Task: estimate the GGA-PBEsol result for Co2IrTaV [Cmmm].
Answer: near-Fermi-level density of states (DOS, window half-width ≈ 0.4 eV) 0.924 states/eV per atom and energy of mixing ΔE_mix (reference states: Ta2IrCo2 and V2IrCo2, both in space group P4/mbm) 29.85 meV per atom

Q: What does mTASK give for an arsenic substitutional on sulfur (As_S) (site 4 of 8) in S8Sn3Zr [P3m1] (1 out of 24)?
A: The cell spin magnetic moment is 1 μ_B and the highest spin moment of any atom is 0.280 μ_B.

Q: What does r2SCAN+D3(BJ) give for neutral copper on the indium site (Cu_In) (site 1 of 3) in CuIn5Pd6 [C2/m] (24-atom supercell)?
A: The near-Fermi-level density of states (DOS, window half-width ≈ 0.4 eV) is 0.363 states/eV per atom.

Task: estimate the OFR2 result for the neutral zirconium vacancy (V_Zr) (site 3 of 3) in Al2C4Ta3Zr3 [P3m1] (36-atom cell, chemical potentials of the pure elements) (remark: doubtful: it includes the strain energy of another functional's geometry).
Answer: E_f 5.80 eV

Task: estimate the GGA-PBEsol result for a cadmium substitutional on aluminum (Cd_Al) in AgAlSe2 (silver aluminum selenide) [P4_2/m] (1 out of 8).
Answer: energy of substitution 2.08 eV

Q: What does r²SCAN give for the (1 1 0) face of F8NiY2 [C2/m] (film 16.5 angstroms in thickness)?
A: The ionization potential (IP) is 5.57 eV.

Q: What does r²SCAN give for the (0 0 1) face of Mo11V [Immm] (film 6.6 angstroms in thickness)?
A: The E_surf is 3.09 J m-2.

Q: What does HSE12 give for the (0 0 1) face of AuPd8Zn2 [C2/m] (film 17.8 angstroms in thickness)?
A: The work function is 4.63 eV.

Q: What does r²SCAN give for La substituting for Ta in TaCo2Al [Fm-3m] (1 in 8)?
A: The a-axis length is 5.983 Å, the average distance from the dopant site to its 8 nearest neighbors is 2.739 Å and the ΔV_atom/V_atom is 3.179 %.

Task: estimate the HISS result for InPdPtY [P-3m1].
Answer: near-Fermi-level density of states (DOS, window half-width ≈ 0.4 eV) 0.444 states/eV per atom

Q: What does vdW-DF3-opt1 give for Cu2SiSe4 [I-42m]?
A: The near-Fermi-level density of states (DOS, window half-width ≈ 0.2 eV) is 0.791 states/eV per atom.

Task: estimate the r2SCAN50 result for a beryllium substitutional on germanium (Be_Ge) in wurtzite-derived magnesium germanium nitride (1 out of 8) (remark: doubtful).
Answer: calculated widest gap in the density of states around EF 3.777 eV
When MgGeN2 (Pna21) is measured, the band gap is 4.28 eV (film, optical transmittance).

Task: estimate the r²SCAN result for a palladium substitutional on zirconium (Pd_Zr) (8-fold site) in Mn5Si3-type Si3Zr5 (1 out of 20).
Answer: near-Fermi-level density of states (DOS, window half-width ≈ 0.4 eV) 0.535 states/eV per atom

Q: What does TPSSh give for Ba2MgF6 [I4/mmm]?
A: The calculated VBM–CBM gap is 8.34 eV.

Task: estimate the GGA-PBEsol result for a manganese substitutional on ruthenium (Mn_Ru) (7-fold site) in Co4Ge2Ru3Si2 [P3m1] (1 out of 9).
Answer: energy of substitution -0.14 eV

Task: estimate the PET-OMat-S (machine-learned potential) result for a neutral Ga vacancy (site 2 of 5) in Ga5NPAs3 [Cm] (30-atom cell, from the pure elements).
Answer: E_f 3.21 eV

Task: estimate the r2SCAN+D3(BJ)+SOC result for the (0 0 1) face of AuCsSSe2 [C2/c] (film 3.5 angstroms in thickness).
Answer: ionization potential (IP) 4.93 eV

Q: What does r2SCAN+SOC give for the (11-20) face of CNNb2 [P6_3/mmc] (film 6.2 angstroms in thickness)?
A: The near-Fermi-level density of states (DOS, window half-width ≈ 0.2 eV) is 0.374 states/eV per atom.

Q: What does r²SCAN give for a chromium substitutional on niobium (Cr_Nb) in Nb2O5 (niobium pentoxide) [C2/m] (1 out of 8) (remark: doubtful: it relaxed to a cell whose proportions differ from the given one's by over 8%)?
A: The calculated widest gap in the density of states around EF is 1.545 eV and the calculated energy gap between occupied and unoccupied states is 1.545 eV.
When undoped Nb2O5 (amorphous) is measured, the band gap is 3.4 eV.

Task: estimate the GGA-PBEsol result for a niobium substitutional on zirconium (Nb_Zr) (site 2 of 2) in MoN2Zr [R-3] (1 out of 12).
Answer: near-Fermi-level density of states (DOS, window half-width ≈ 0.4 eV) 0.320 states/eV per atom

Task: estimate the rVV10 result for a sheet of SnPt2O6 [C2/m] (2 layers) (remark: doubtful).
Answer: electron band mass 1.11 m_0

Task: estimate the rMS-RPBEl result for S substituting for Br in LiBrF4 [I-4] (12.5% S).
Answer: cell spin magnetic moment 1 μ_B and highest spin moment of any atom 0.423 μ_B

Q: What does HSE give for the (1 0 0) face of AlGe2Pd7 [I4/mmm] (film 8.0 angstroms in thickness) (remark: doubtful: it includes the strain energy of another functional's geometry)?
A: The E_surf is 1.25 J m-2.

Q: What does HSE give for CsK3NiO4 [Cm]?
A: The enthalpy of formation is -1.06 eV per atom.

Q: What does AM05 give for the (10-10) face of HgS2Sn [P-3m1] (film 12.6 angstroms in thickness)?
A: The ionization potential (IP) is 4.94 eV.

Q: What does LDA give for the (110) surface of CaZn2Al2 [P4/nmm] (6.2 Å film) (remark: doubtful: it includes the strain energy of another functional's geometry)?
A: The E_surf is 1.20 J m-2.

Q: What does r²SCAN give for the (1 1 0) face of Mo2Nb [I4/mmm] (film 13.4 angstroms in thickness)?
A: The mean NN distance is 2.689 Å, the film thickness t from the outermost nuclear positions is 11.29 Å and the minimum interatomic distance is 2.626 Å.

Q: What does GGA-PBEsol give for a (11-20) slab of HfN (hafnium nitride) (≈8 Å thick, Hf → Zr substitution at the outermost Hf sites)?
A: The mean NN distance is 2.146 Å, the z_max − z_min of the atomic positions is 6.194 Å and the separation between a replacement atom and the closest atom in the rest of the thin film is 2.086 Å.

Task: estimate the PET-MAD-S 1.6 (machine-learned potential) result for ordered Hf0.5Zr2.5In4 [Cmmm].
Answer: average volume per atom 23.5 Å³ per atom

Q: What does HSE give for the (0 1 0) face of Al2La3Sn2 [Immm] (film 11.4 angstroms in thickness) (remark: doubtful: it includes the strain energy of another functional's geometry)?
A: The E_surf is 1.17 J m-2.

Task: estimate the rev-vdW-DF2 result for Cl2HfO6P2 [P-3m1].
Answer: enthalpy of formation -2.45 eV per atom

Q: What does mBEEF give for a neutral Cd interstitial in MgCdSSe [Cm] (36-atom cell, from the pure elements) (remark: doubtful: it includes the strain energy of another functional's geometry)?
A: The E_f is 2.96 eV.